First-principles data

MVS run on gamma-Ni31Si12 finished: N(E) within ~0.4 eV of E_F = 0.666 states/eV per atom
DFT-r2SCAN run on Ni2AgAl3 (P4/mmm) finished: a-axis length = 2.872 Å, lattice parameter c = 9.597 Å
DFT-r2SCAN run on InGa3Al3P7 (R3m), V_Ga× (site 2 of 3), 42-atom simulation cell finished: maximum local spin moment = 0.398 Bohr magnetons
PET-OMat-S (machine-learned potential) run on δ-TiCu (remark: doubtful: it relaxed to a cell whose proportions differ from the given one's by over 8%) finished: V/N = 14.4 Å^3/atom [experiment: volume 14.08 Å³/atom (diffraction)]